{"formula": "BaSrFeBiSe6", "sg": "F-43m", "xc": "PBE", "volume per atom [Å³/atom]": 28.6}
{"formula": "In5PAs4", "sg": "Cm", "xc": "PBEsol", "volume per atom [Å³/atom]": 27.7}
{"formula": "Rb4Ni7In2", "sg": "R-3m", "xc": "PBE", "volume per atom [Å³/atom]": 24.7}
{"formula": "W2HfSnTe8", "sg": "C2/m", "xc": "PET-MAD-S 1.6 (machine-learned potential)", "volume per atom [Å³/atom]": 30.3}
{"formula": "Cd2SSe", "sg": "P4/mmm", "case": "uniaxial [001] strain of -0.8%", "xc": "PBEsol", "volume per atom [Å³/atom]": 21.0}
{"formula": "Ta2WMo2", "sg": "Fmmm", "case": "+1.5% equibiaxial strain in (001)", "xc": "rSCAN", "volume per atom [Å³/atom]": 16.8}
{"formula": "Ir6Pt", "sg": "R-3m", "case": "uniaxial [0001] strain of +0.5%", "xc": "PET-OMat-S (machine-learned potential)", "volume per atom [Å³/atom]": 14.7}
{"formula": "LuMn4Al8", "sg": "I4/mmm", "xc": "revPBE", "volume per atom [Å³/atom]": 14.6}
{"formula": "rutile tin(IV) oxide", "case": "uniaxial [100] strain of -2%", "xc": "PBEsol", "volume per atom [Å³/atom]": 12.2, "experimental value": "unstrained SnO2 (P42/mnm): volume 11.91 Å³/atom (diffraction)"}
{"formula": "chalcopyrite copper aluminum selenide", "xc": "SevenNet-l3i5+D3(BJ) (machine-learned potential)", "volume per atom [Å³/atom]": 21.3, "experimental value": "volume 21.54 Å³/atom (diffraction)"}
{"formula": "HfGeSi2O8", "sg": "Imm2", "case": "-1% equibiaxial strain in (001)", "xc": "PET-MAD-S 1.6+D3(BJ) (machine-learned potential)", "volume per atom [Å³/atom]": 9.2}
{"formula": "Hf4ZrCN4", "sg": "R3m", "case": "uniaxial [1-100] strain of -1.2%", "xc": "PET-OMat-S (machine-learned potential)", "volume per atom [Å³/atom]": 11.9}
{"formula": "La2Sb", "sg": "I4/mmm", "xc": "MACE-MPA-0 (machine-learned potential)", "volume per atom [Å³/atom]": 32.9, "experimental value": "volume 32.32 Å³/atom (diffraction)"}
{"formula": "MnFeCo2", "sg": "Imm2", "xc": "MEAM (force field)", "volume per atom [Å³/atom]": 11.5}
{"formula": "HfTi3O8", "sg": "Cm", "xc": "MACE-MPA-0+D3(BJ) (machine-learned potential)", "volume per atom [Å³/atom]": 12.7}
{"formula": "Hf5TaN6", "sg": "Amm2", "case": "-0.8% biaxial strain in the (001) plane", "xc": "PBE", "volume per atom [Å³/atom]": 11.4}
{"formula": "Nb (columbium)", "xc": "r²SCAN+rVV10", "volume per atom [Å³/atom]": 18.2, "experimental value": "volume 18.56 Å³/atom (diffraction)"}
{"formula": "Hf3Zr2O10", "sg": "I4/mmm", "case": "+1.5% equibiaxial strain in (001)", "xc": "MACE-MPA-0 (machine-learned potential)", "volume per atom [Å³/atom]": 11.4}
{"formula": "TiReFeIr", "sg": "P4mm", "xc": "LDA", "volume per atom [Å³/atom]": 13.3}
{"formula": "InCuO", "sg": "C2/c", "case": "at 5 GPa", "xc": "r2SCAN", "volume per atom [Å³/atom]": 16.5}
{"formula": "Mg4HfSiO8", "sg": "C2/m", "case": "uniaxial [010] strain of -1%", "xc": "PET-OMAD-S (machine-learned potential)", "volume per atom [Å³/atom]": 10.7}
{"formula": "InAlPAs", "sg": "Pm", "xc": "LDA", "volume per atom [Å³/atom]": 23.6}
{"formula": "GeAs2STe3", "sg": "Imm2", "case": "at p = 2 GPa", "xc": "PET-OMat-S (machine-learned potential)", "volume per atom [Å³/atom]": 26.4}
{"formula": "CdCuSn2O6", "sg": "R3", "xc": "PBE", "volume per atom [Å³/atom]": 12.6}
{"formula": "TiNbVN3", "sg": "C2", "xc": "PBE", "volume per atom [Å³/atom]": 9.8}
{"formula": "SrCeO3 (strontium cerium oxide)", "sg": "P3m1", "case": "-1% equibiaxial strain in (0001)", "xc": "PBE", "volume per atom [Å³/atom]": 15.6}
{"formula": "Ge2SbAuO5", "sg": "P3m1", "xc": "rev-vdW-DF2", "volume per atom [Å³/atom]": 15.5}
{"formula": "AlBNP", "sg": "P-6m2", "xc": "PBE+D3(BJ)", "volume per atom [Å³/atom]": 14.0}
{"formula": "rock salt lanthanum monophosphide", "sg": "Fm-3m", "case": "+1.5% equibiaxial strain in (001)", "xc": "PBEsol", "volume per atom [Å³/atom]": 27.4, "experimental value": "unstrained LaP (Fm-3m): volume 27.18 Å³/atom (diffraction)"}
{"formula": "InBP2", "sg": "P3m1", "xc": "PBEsol", "volume per atom [Å³/atom]": 17.7}
{"formula": "Zr2HfS6", "sg": "I4/mmm", "case": "at p = 6 GPa", "xc": "PET-OMAD-S (machine-learned potential)", "volume per atom [Å³/atom]": 18.6}
{"formula": "Pt2Ni6GeSi3", "sg": "Pm", "xc": "SevenNet-l3i5 (machine-learned potential)", "remark": "doubtful: it relaxed to a cell whose proportions differ from the given one's by over 8%", "volume per atom [Å³/atom]": 12.4}